How well do first-principles methods describe N2Se2SCl (Pbca)?

Volume
- calculated, HSE06+D3: 20.4 Å³/atom
- measured: 21.30 Å³/atom (120 K, diffraction)